Computed values

formula  space group  case  expt.  theory  remark  result
monoclinic Cs2AcLaSeS3  Pm  -  -  MACE-MPA-0+D3(BJ) (machine-learned potential)  -  cell volume per atom 33.5 Å^3/atom
trigonal BaP2O6  P-31m  -  -  DSH  -  calculated bandgap energy 8.61 eV
rhombohedral Cs4BeAs2  R-3m  -  -  PBEsol  -  electron band mass 0.29 m₀
NiCuTe  F-43m  at 15 GPa  -  LDA  -  mean density of states in a window of roughly ±0.2 eV centred on E_F 0.409 states/eV per atom; Fermi-surface average of v_F 7.344 10⁵ m/s
tetragonal Sc2Ag3  I4/mmm  -  -  SevenNet-0 (machine-learned potential)  without LO-TO splitting  highest phonon wavenumber at q = 0 (without LO–TO splitting) 207 cm-1
rhombohedral Mg2Cu3S4Te  R3m  +3% uniaxial deformation along [0001]  -  PBEsol  -  cell volume per atom 20.7 Å^3/atom
gamma-CsPbI3  -  under biaxial strain of +0.5% in the (001) plane  -  DD-RSH-CAM  -  calculated minimum vertical band gap 3.877 eV
orthorhombic Bi2O2Se  Immm  -  -  LDA  -  calculated minimum vertical band gap 1.086 eV
tetragonal YMgPt2Sb2  P-4m2  -  -  TPSS  doubtful: it includes the strain energy of another functional's geometry  E_mix (ref. MgPtSb and YPtSb, both F-43m) 29.54 meV per atom
Pt2AgAu5  I4/mmm  -2% uniaxial strain along [110]  -  PBEsol  -  mean density of states in a window of roughly ±0.2 eV centred on E_F 0.434 states/eV per atom; energy relative to the unstrained structure 0.760 meV per atom; uniaxial tensile stress (negative in compression) -0.826 GPa
orthorhombic Ti3NbPd8  Immm  -  -  r2SCAN  -  E_form -0.60 eV per atom
cubic Ti2NbCu  Fm-3m  -  -  PBEsol  without LO-TO splitting  highest phonon wavenumber at q = 0 (without LO–TO splitting) 238 cm-1
NiAs-type MgSe  P63/mmc  -1.5% biaxial strain in the (0001) plane  unstrained MgSe (zinc blende, F-43m): band gap 4.05 eV (300 K)  LDA  -  calculated minimum vertical band gap 2.285 eV
CsCl-type RuSi  -  -  -  PET-OMAD-S (machine-learned potential)  -  ν_H 0.302; longitudinal sound speed in the polycrystalline material 6.784 km/s; transverse wave speed c_T in a polycrystalline solid 3.610 km/s; Debye temperature from elastic constants 520.1 K
B2 VRu  Pm-3m  -  volume 13.37 Å³/atom (diffraction)  PBEsol  -  cell volume per atom 13.1 Å^3/atom
monoclinic BaPbHgO2Br2  Cm  -  -  HSE06  -  calculated bandgap energy 3.86 eV
FeGa2Si  P63/mmc  on the lattice of FeAl2Si  -  r2SCAN  without LO-TO splitting  highest phonon wavenumber at q = 0 (without LO–TO splitting) 383 cm-1
NbMo3  Immm  -  -  AM05  -  mean density of states in a window of roughly ±0.4 eV centred on E_F 0.554 states/eV per atom
cubic TaRhCu4  F-43m  -  -  TM  -  mean density of states in a window of roughly ±0.2 eV centred on E_F 0.322 states/eV per atom
monoclinic SiSSe  Cc  -  -  mBEEF  -  calculated bandgap energy 3.57 eV
cubic Mn3Si  Pm-3n  -  Mn3Si (Fm-3m): volume 11.67 Å³/atom (diffraction)  PBEsol  -  cell volume per atom 10.6 Å^3/atom
trigonal Mg5ZnO6  P-3m1  under biaxial strain of +2.25% in the (0001) plane  -  rigid-ion Morse (force field)  -  energy relative to the unstrained structure 9.923 meV per atom; mean in-plane stress (negative in compression) 7.205 GPa
rhombohedral In3Al4P4As3  R3m  P = 1 GPa  -  r²SCAN+D4  -  cell volume per atom 23.2 Å^3/atom
trigonal In3Ga2AlAs6  P3m1  -  -  GFN1-xTB (tight binding)  -  cell volume per atom 24.9 Å^3/atom